GaB$_{2}$Sb$_{3}$ (Imm2) by DFT (r2SCAN) → average volume per atom 21.3 Å³/atom
Li3CoO4 (Cmmm) by DFT-LDA (remark: not the ground state) → average volume per atom 7.5 Å³/atom
InTaO4 (P21/c) by hybrid DFT (HSE06) → average volume per atom 12.1 Å³/atom [lab value: InTaO4 (P2/c): volume 11.98 Å³/atom (diffraction)]
RbK4AgO2Te (#123) by hybrid DFT (HSE06) → average volume per atom 31.2 Å³/atom
Ta$_{4}$WC$_{2}$N$_{3}$ (P3m1) by DFT (r2SCAN) → average volume per atom 10.8 Å³/atom
Cu$_{2}$SiO$_{4}$ (I$\bar{4}$2d), (001) plane strained biaxially by -0.8% by hybrid DFT (HSE06) → average volume per atom 11.3 Å³/atom
barium zinc oxide (BaZnO$_{2}$) (R$\bar{3}$m), at a pressure of 3 GPa by PET-OMAD-S (machine-learned potential) → average volume per atom 20.7 Å³/atom [lab value: BaZnO2 (P3121) at ambient pressure: volume 16.84 Å³/atom (diffraction)]
RbCdYF$_{6}$ (P312) by DFT (r2SCAN) → average volume per atom 20.0 Å³/atom
L10 VPt by LAK → average volume per atom 14.4 Å³/atom [lab value: volume 14.08 Å³/atom (diffraction)]
SnSi$_{3}$ (R3m), (0001) plane strained biaxially by -1.6% by GFN1-xTB (tight binding) → average volume per atom 23.6 Å³/atom
IrPdCuGa (F$\bar{4}$3m), (001) plane strained biaxially by -2% by rev-vdW-DF2 → average volume per atom 13.7 Å³/atom
K$_{3}$In$_{2}$Br$_{5}$ (I4/mmm) by DFT-LDA → average volume per atom 32.3 Å³/atom
MgCd$_{2}$STe$_{2}$ (I$\bar{4}$m2) by rSCAN → average volume per atom 31.2 Å³/atom
CaCu$_{2}$GeSi (I4mm) by DFT (r2SCAN) → average volume per atom 16.6 Å³/atom
PbCdSnTe$_{3}$ (Imm2) by HSEsol → average volume per atom 30.5 Å³/atom
Sr$_{2}$AuAl (R3m) by DFT (r2SCAN) → average volume per atom 36.0 Å³/atom
silver(I) dicyanamide (AgC$_{2}$N$_{3}$) (Pnma) by DFT (r2SCAN) → average volume per atom 14.7 Å³/atom [lab value: volume 14.53 Å³/atom (diffraction)]
YbNi2Si2 (I4/mmm) by OFR2 → average volume per atom 14.7 Å³/atom
D022 TaNi$_{3}$ (I4/mmm), (100) plane strained biaxially by -2.4% by hybrid DFT (HSE06) → average volume per atom 11.7 Å³/atom [lab value: unstrained TaNi3 (I4/mmm): volume 12.26 Å³/atom (diffraction)]
PrOF (P4/nmm) by DFT (PBEsol) → average volume per atom 12.8 Å³/atom
Zn$_{3}$Sn$_{2}$S$_{3}$Se$_{2}$ (R3m), at a pressure of 2 GPa by PET-OMAD-S (machine-learned potential) → average volume per atom 19.2 Å³/atom
SnSTe (C2/m), (100) plane strained biaxially by -1.6% by DFT-LDA → average volume per atom 26.6 Å³/atom
Ge4TeSeS4 (P1) by hybrid DFT (HSE06) (remark: doubtful: it relaxed to a cell whose proportions differ from the given one's by over 8%) → average volume per atom 34.9 Å³/atom
MoPt2 (Immm), -3% uniaxial strain along [010] by AM05 → average volume per atom 14.6 Å³/atom [lab value: unstrained MoPt2 (Immm): volume 15.06 Å³/atom (diffraction)]
Ba$_{4}$Sn$_{3}$O$_{10}$ (I4/mmm) by DFT (r2SCAN) → average volume per atom 15.1 Å³/atom
Cu$_{3}$AsO$_{2}$Se$_{2}$ (C2) by r2SCAN+D3(BJ)-ATM → average volume per atom 15.8 Å³/atom
LiSnBr$_{3}$ (P2$_{1}$/m) by r2SCAN+rVV10 → average volume per atom 30.3 Å³/atom
Zr$_{4}$C$_{3}$N (Pm$\bar{3}$m) by MS2 → average volume per atom 12.7 Å³/atom
GdInAl$_{3}$ (I4mm) by DFT (PBEsol) (remark: not the ground state) → average volume per atom 21.1 Å³/atom
B2 TiCu (Pm$\bar{3}$m) by DFT (r2SCAN) → average volume per atom 14.3 Å³/atom [lab value: TiCu (P4/mmm): volume 14.08 Å³/atom (diffraction)]
Al2BiSbTe4 (P2/m), at 3 GPa by hybrid DFT (HSE06) → average volume per atom 26.2 Å³/atom
YCu$_{3}$Zn$_{2}$ (Cmmm) by DFT (r2SCAN) → average volume per atom 15.3 Å³/atom